First-principles data

GGA-PBEsol predicts that Hf4P3O [Cmmm] has a volume of 16 Å³ per atom. GGA-PBEsol predicts that Mg₄CuO₅ [I4/mmm] has a volume of 9 Å³ per atom. r2SCAN+D3(BJ) gives Nb2Te [P4/nmm] a volume of 21 Å³ per atom. r²SCAN gives BaCaY₄O₈ [F4̄3m] a volume of 17 Å³ per atom. HSE predicts that CdZn₄S₅ [Imm2] has a volume of 21 Å³ per atom. HSE predicts that Zr₅TaRu₈Ga₂ [P2/m] has a volume of 16 Å³ per atom. PET-OMat-S (machine-learned potential) gives NiAuIn2 [P-3m1] a volume of 20 Å³ per atom. HSEsol predicts that Sc₄As₃Se [Pm3̄m] has a volume of 20 Å³ per atom. GGA-PBEsol gives La4BiAsPTe [P2/m] a volume of 31 Å³ per atom. GGA-PBEsol predicts that In₄Al₅Ga₃P₆As₆ [P1] has a volume of 23 Å³ per atom. r2SCAN+SOC gives V₂ZnHg₃Ga₂ [Fmmm] a volume of 17 Å³ per atom. PET-MAD-S 1.6 (machine-learned potential) predicts that Ta2Mo4BC3 [Amm2] has a volume of 11 Å³ per atom. r²SCAN predicts that PbSnSe₂ [P4/nmm] has a volume of 28 Å³ per atom. r²SCAN predicts that Pd₅NiGeSi₂ [Amm2] has a volume of 14 Å³ per atom. r²SCAN gives KLiMgO2 [C2/m] a volume of 13 Å³ per atom. GGA-PBEsol predicts that MoRh₄ [I4/mmm] has a volume of 14 Å³ per atom. MACE-MPA-0 (machine-learned potential) gives YInCu₂Sn₂S₆ [C2] a volume of 22 Å³ per atom. r²SCAN predicts that CsRbBr₂F₂ [I4mm] has a volume of 29 Å³ per atom. HSE predicts that scheelite-type strontium molybdate(VI) [I4₁/a] has a volume of 15 Å³ per atom. As measured, it has a volume of 14.64 Å³/atom (298 K, diffraction). r²SCAN gives Cu3AgTiTe4 [I222] a volume of 25 Å³ per atom. GGA-PBEsol gives Hf₃ZrMo₄Si₄ [Pm] a volume of 16 Å³ per atom. r²SCAN predicts that CuTiGe [Pnma] has a volume of 14 Å³ per atom. PET-OMat-S (machine-learned potential) predicts that NiIn₆Bi₂ [P6̄2m] has a volume of 27 Å³ per atom. HSE gives Sc3ZnC [Cmcm] a volume of 18 Å³ per atom.